Simulation summary

| formula | space group | case | method | result | lab value |
|---|---|---|---|---|---|
| ThRh4B4 | P42/nmc | - | r²SCAN | theoretical band gap 0.00 eV | band gap 0 eV (a metal, no gap) |
| Y2Ru2Rh6Ge12N | Cmm2 | spin-unpolarized | r²SCAN | atomic volume 17.0 A^3/atom | - |
| stibioclaudetite (SbAsO3) | P21/c | - | r2SCAN+D4 | E_form -1.38 eV atom⁻¹ | - |
| Ni2BiS | Pmma | - | r²SCAN | atomic volume 18.3 A^3/atom | - |
| Sc4Co3Ru | P4/mmm | - | r²SCAN | largest atom-resolved magnetic moment 1.26 Bohr magnetons; magnetisation μ_0M 0.00 T; magnitude of the spin polarization at the Fermi level 0.00 % | - |
| RhZr7Ge8O32 | P1 | - | r²SCAN | compression modulus 210 GPa | - |
| Mg2CdZnS4 | Pmn21 | - | r²SCAN | net magnetization 0.00 μ_B/atom | - |
| NiZr12Sn3O32 | Fmm2 | no spin | r²SCAN | atomic volume 11.3 A^3/atom | - |